PBEsol+U gives Pb2BiNbO6 in P4/mmm a density of states within about 0.2 eV of the Fermi energy of 0.213 states/eV per atom.
TPSS predicts that HfNi2Si2 in I4/mmm has a density of states within about 0.2 eV of the Fermi energy of 0.514 states/eV per atom.
LAK predicts that NbPt2S5Se in P3m1 has a density of states within about 0.2 eV of the Fermi energy of 0.257 states/eV per atom.
r²SCAN+rVV10 gives Ru2CoCu in R-3m a density of states within about 0.2 eV of the Fermi energy of 1.018 states/eV per atom, a mean magnitude of the group velocity on the Fermi surface of 3.935 10⁵ m/s, a spin polarization near the Fermi level of 3.06 % and a maximum local spin moment of 1.933 μ_B.
vdW-DF gives NbPd2 in I4/mmm a density of states within about 0.2 eV of the Fermi energy of 0.861 states/eV per atom and a mean magnitude of the group velocity on the Fermi surface of 2.829 10⁵ m/s.
r²SCAN gives La3AlO in Pm-3m (under +3.38% shear between [110] and [001]) a density of states within about 0.2 eV of the Fermi energy of 0.595 states/eV per atom, an energy relative to the unstrained structure of 3.023 meV atom⁻¹ and a tangential stress of 1.182 GPa.
WC gives BaMnGa2Ge in P4/mmm (-1.2% biaxial strain in the (100) plane) a density of states within about 0.2 eV of the Fermi energy of 0.397 states/eV per atom, an energy relative to the unstrained structure of 4.124 meV atom⁻¹ and a ⟨σ∥⟩ (tension positive) of -2.875 GPa.
When unstrained Mn3Ge (hexagonal, P63/mmc) is measured, the ordered moment is 2 μB (for Mn, neutron diffraction). OFR2 gives D019 Mn3Ge (-0.75% [0001] uniaxial strain) a density of states within about 0.2 eV of the Fermi energy of 0.610 states/eV per atom, a spin polarization near the Fermi level of -20.32 % and a maximum local spin moment of 3.179 μ_B.
HISS+SOC predicts that W3Nb in Ama2 (remark: doubtful) has a density of states within about 0.2 eV of the Fermi energy of 0.577 states/eV per atom.
r²SCAN predicts that Au3In in P4/mmm has a density of states within about 0.2 eV of the Fermi energy of 0.350 states/eV per atom, a mean magnitude of the group velocity on the Fermi surface of 10.54 10⁵ m/s, an intraband plasma frequency ωp (isotropic average) of 8.227 eV, a basal-plane Drude plasma energy ħω_p of 8.411 eV, a Drude plasma energy ħω_p along the c axis of 7.847 eV and a direction-averaged ρλ of 8.961 10⁻¹⁶ Ω m².
AM05 predicts that CuAl2-type Ta2Ni in I4/mcm (+3% biaxial strain in the (001) plane) has a density of states within about 0.2 eV of the Fermi energy of 0.967 states/eV per atom, an energy relative to the unstrained structure of 34.36 meV atom⁻¹ and a ⟨σ∥⟩ (tension positive) of 11.70 GPa.
MS-B86bl predicts that TiNbSi2 in C2/m has a density of states within about 0.2 eV of the Fermi energy of 0.521 states/eV per atom and a mean magnitude of the group velocity on the Fermi surface of 4.960 10⁵ m/s.
HSE gives Nb3V2CN4 in P3m1 a density of states within about 0.2 eV of the Fermi energy of 0.245 states/eV per atom.
rVV10 gives Nb2ZnCl6 in C2/m (at the lattice parameters of Nb2CdCl6) a density of states within about 0.2 eV of the Fermi energy of 0.295 states/eV per atom.
GGA-PBEsol predicts that NbRh in P2_1/m has a density of states within about 0.2 eV of the Fermi energy of 0.809 states/eV per atom, a mean magnitude of the group velocity on the Fermi surface of 4.293 10⁵ m/s, an intraband plasma frequency ωp (isotropic average) of 5.692 eV and a direction-averaged ρλ of 8.415 10⁻¹⁶ Ω m².
Experimentally, unstrained Co2B (tetragonal I4/mcm) has an ordered moment of 0.76 μB (for Co, magnetization). optB88-vdW predicts that Co2B in I4/mcm (under biaxial strain of +1.6% in the (001) plane, other dimensions fixed) has a density of states within about 0.2 eV of the Fermi energy of 1.109 states/eV per atom, a spin polarization near the Fermi level of -51.20 % and a maximum local spin moment of 0.990 μ_B.
r²SCAN gives LaGa2Al2 in I4/mmm a density of states within about 0.2 eV of the Fermi energy of 0.417 states/eV per atom, an intraband plasma frequency ωp (isotropic average) of 5.229 eV, a basal-plane Drude plasma energy ħω_p of 4.824 eV, a Drude plasma energy ħω_p along the c axis of 5.957 eV, a direction-averaged ρλ of 13.26 10⁻¹⁶ Ω m² and a resistivity–mean free path product in the basal plane of 15.41 10⁻¹⁶ Ω m².
WC gives ordered Si0.5Ge0.25Sn0.25 in P3m1 ((10-10)-plane biaxial strain: -3%) a density of states within about 0.2 eV of the Fermi energy of 0.158 states/eV per atom, a mean magnitude of the group velocity on the Fermi surface of 4.384 10⁵ m/s, an energy relative to the unstrained structure of 20.14 meV atom⁻¹ and a ⟨σ∥⟩ (tension positive) of -4.473 GPa.
r²SCAN predicts that VNbMoP3 in R3 ((0001)-plane biaxial strain: +0.8%) has a density of states within about 0.2 eV of the Fermi energy of 0.484 states/eV per atom, an energy relative to the unstrained structure of 1.484 meV atom⁻¹ and a ⟨σ∥⟩ (tension positive) of 2.188 GPa.
HSE gives Cs2NaCdF6 in Fm-3m (+2.4% biaxial strain in the (001) plane) a density of states within about 0.2 eV of the Fermi energy of 0.537 states/eV per atom, an energy relative to the unstrained structure of -0.998 meV atom⁻¹ and a ⟨σ∥⟩ (tension positive) of 1.038 GPa.
HISS gives VSb2 in I4/mcm ((110)-plane biaxial strain: -3%) a density of states within about 0.2 eV of the Fermi energy of 0.350 states/eV per atom, an energy relative to the unstrained structure of 33.54 meV atom⁻¹ and a ⟨σ∥⟩ (tension positive) of -9.874 GPa.
BEEF-vdW gives dhcp Pd (remark: doubtful) a density of states within about 0.2 eV of the Fermi energy of 2.372 states/eV per atom.
HSE gives ScAuAg in I4mm (-1% [110] uniaxial strain) a density of states within about 0.2 eV of the Fermi energy of 0.278 states/eV per atom, a mean magnitude of the group velocity on the Fermi surface of 6.799 10⁵ m/s, an energy relative to the unstrained structure of 1.129 meV atom⁻¹ and a uniaxial normal stress (compression negative) of -1.977 GPa.
HSE predicts that Nb5Ag in Cmmm (-3% [100] uniaxial strain) has a density of states within about 0.2 eV of the Fermi energy of 0.749 states/eV per atom, an energy relative to the unstrained structure of 2.865 meV atom⁻¹ and a uniaxial normal stress (compression negative) of -2.062 GPa.
GGA-PBEsol gives Nb2C in P-3m1 a density of states within about 0.2 eV of the Fermi energy of 0.491 states/eV per atom and a mean magnitude of the group velocity on the Fermi surface of 2.945 10⁵ m/s.
HSE gives Ta2V3 in Fmmm a density of states within about 0.2 eV of the Fermi energy of 0.966 states/eV per atom.
HSE gives NbW in Fd-3m (-3% uniaxial deformation along [001], cell otherwise fixed) a density of states within about 0.2 eV of the Fermi energy of 0.549 states/eV per atom, a mean magnitude of the group velocity on the Fermi surface of 8.377 10⁵ m/s, an energy relative to the unstrained structure of 21.23 meV atom⁻¹ and a uniaxial normal stress (compression negative) of -14.25 GPa.
DFT-LDA gives Ti4InSnC2 in P-6m2 a density of states within about 0.2 eV of the Fermi energy of 0.383 states/eV per atom.
rVV10 gives Hf2VS3Te3 in P3m1 a density of states within about 0.2 eV of the Fermi energy of 0.469 states/eV per atom, a spin polarization near the Fermi level of 51.66 %, a polycrystalline shear modulus in the Voigt-Reuss-Hill approximation of 17.65 GPa, an E_Hill of 44.65 GPa, an elastic stiffness constant C11 of 79.99 GPa and an elastic stiffness constant C12 of 23.63 GPa.
r²SCAN gives HfGe2 in Cmcm (-1.5% biaxial strain in the (001) plane) a density of states within about 0.2 eV of the Fermi energy of 0.246 states/eV per atom, an energy relative to the unstrained structure of 5.610 meV atom⁻¹ and a ⟨σ∥⟩ (tension positive) of -3.434 GPa.
AM05 predicts that Heusler ScCu2Ga has a density of states within about 0.2 eV of the Fermi energy of 0.342 states/eV per atom and a mean magnitude of the group velocity on the Fermi surface of 6.105 10⁵ m/s.
WC gives HfTiPd2Cu2Al2 in P-4m2 a density of states within about 0.2 eV of the Fermi energy of 0.465 states/eV per atom.